Calculated properties

Formula, Symmetry, Case, Functional, Remark, Result, measured
Co7Ni, Fm-3m, -, SevenNet-0 (machine-learned potential), -, formation energy from the elements 0.00 eV/atom, -
Ti3ZrC3, Cmcm, -, HSE06 hybrid DFT, -, DOS near E_F (about ±0.4 eV) 0.320 states/eV per atom, -
monoclinic GaAl₂P₃, #9, -, r2SCAN meta-GGA, -, orientationally averaged effective hole mass (harmonic average) 0.320 m_e, -
tetragonal Hf₃Te, #82, -, HISS, -, mean atomic volume 21.9 Å3/atom, -
cubic Fe₄CoRh, #216, -, r2SCAN meta-GGA, -, magnetic moment per atom 2.34 Bohr magnetons per atom, -
MgCd2SSe2, Cmc21, -, AM05, -, orientationally averaged effective hole mass (harmonic average) 0.409 m_e, -
orthorhombic Ta₂SnTe₄, #44, -, SOGGA, -, formation energy from the elements -0.27 eV/atom, -
monoclinic Sn₂H₂Cl₄, #14, at 2 GPa, r2SCAN+rVV10, -, mean atomic volume 21.5 Å3/atom, -
monoclinic NbW₂Mo₈, #12, "+2.4% biaxial strain in the (001) plane, other dimensions held", r2SCAN meta-GGA, -, theoretical energy band gap 0.00 eV, -
cubic lanthanum carbide (LaC₂), #225, on the lattice of LaN2, r2SCAN meta-GGA, -, average nearest-neighbor distance 2.527 Å; mean bond length between the C site and its 4 nearest neighbours 2.527 Å, -
cubic TaNbWMo, #215, -, DFT (PBEsol), -, DOS near E_F (about ±0.4 eV) 0.700 states/eV per atom; Voigt–Reuss–Hill shear modulus 87.62 GPa; Young's modulus E in the Hill approximation 235.1 GPa; ω_max(Γ) of the simulation cell 247.0 cm⁻¹; energy relative to the ordered F4̄3m structure -2.153 meV atom⁻¹; Poisson's ratio (Voigt–Reuss–Hill average) 0.341, TaNbWMo (Im-3m): Young's modulus = 220 GPa
hexagonal dipalladium silicide, -, +2% biaxial strain in the (10-10) plane, r2SCAN meta-GGA, -, DOS near E_F (about ±0.2 eV) 0.211 states/eV per atom; strain energy per atom 4.434 meV atom⁻¹; average in-plane stress (tensile positive) 2.448 GPa, -
tetragonal Mo₂Co, #140, -1.5% uniaxial strain along [110], SevenNet-0 (machine-learned potential), -, mean atomic volume 14.2 Å3/atom, -
orthorhombic TiMo₂TaSi₄, #25, -, r2SCAN meta-GGA, -, formation energy from the elements -0.29 eV/atom, -
tetragonal CsAgF₃, #140, -, DFT (PBEsol), -, formation energy from the elements -1.89 eV/atom, -
triclinic C₂₀Br₁₄N₄, #2, at 3 GPa, rVV10, -, mean atomic volume 16.6 Å3/atom, -
trigonal Sn₂VSe₄Te₂, #156, -, optPBE-vdW, doubtful: it includes the strain energy of another functional's geometry, formation energy from the elements -0.15 eV/atom, -
Hf2Zr2S7Se, P3m1, -, HSE06+D3(BJ), -, theoretical energy band gap 1.17 eV, -
orthorhombic RuPtAl₂, #42, -, HSE06 hybrid DFT, doubtful: it includes the strain energy of another functional's geometry, formation energy from the elements -1.13 eV/atom, -
CsSrH3, Pm-3m, "+2% uniaxial strain along [001], other dimensions held", HSE06@PBE, -, theoretical smallest valence-to-conduction band gap at the same k-point 3.803 eV, -
monoclinic FePt₂Ni, #10, -, SCAN+rVV10, -, DOS near E_F (about ±0.2 eV) 0.611 states/eV per atom; Fermi velocity averaged over the Fermi surface 4.746 10⁵ m/s; spin polarisation in the vicinity of the Fermi level -45.30 %; maximum local spin moment 3.238 μB, -
V6Ru7, R-3m, -1.5% uniaxial strain along [0001], r2SCAN meta-GGA, -, unit-cell edge length a 4.791 Å; lattice parameter c 26.24 Å; D_calc 9.677 g/cc; average nearest-neighbor distance 2.488 Å; shortest Ru–neighbor distance in the first coordination shell 2.371 Å; maximum first-shell bond length around ruthenium 3.013 Å, -
Cd3Mg3SSe5, Cm, -, HSE06 hybrid DFT, -, D_calc 4.286 g/cc; average nearest-neighbor distance 2.566 Å; unit-cell edge length a 22.07 Å; b 4.256 Å; lattice parameter c 6.904 Å; conventional unit cell angle β 90.01 °, -
tetragonal Fe₃CoMnNi, #99, +0.8% biaxial strain in the (001) plane, DFT (PBEsol), -, magnetic moment per atom 1.81 Bohr magnetons per atom, -
rhombohedral Sr₃Ta₂O₈, #166, +1% uniaxial strain along [1-100], r2SCAN meta-GGA, -, "strain energy per atom 0.296 meV atom⁻¹; σ (uniaxial, tension positive) 0.767 GPa", -
monoclinic Ni₂CuSe₆, #12, -2% uniaxial strain along [010], HSE12, -, theoretical energy band gap 0.00 eV, -
tetragonal hafnium(IV) silicate (HfSiO₄), #141, +1.5% uniaxial strain along [110], r2SCAN meta-GGA, doubtful, average electron effective mass 1.73 m_e, -
trigonal cobaltous chloride (CoCl₂), #164, -, DFT-LDA, -, theoretical energy band gap 0.00 eV, "CoCl2 (R-3m): optical gap = 3.35 eV (single crystal, charge-transfer absorption edge)"
monoclinic BaSrCo₂Rh₄In₈, #10, -, HSE06 hybrid DFT, -, theoretical energy band gap 0.00 eV, -
cubic PtHg₇, #225, -, MACE-MPA-0 (machine-learned potential), -, formation energy from the elements 0.17 eV/atom, -
tetragonal Nb₂Ag, #139, -, r2SCAN meta-GGA, -, formation energy from the elements 0.13 eV/atom, -
triclinic PbSnS₂, #2, -, HSE06 hybrid DFT, -, theoretical energy band gap 1.06 eV, PbSnS2 (Pnma): optical gap = 1.05 eV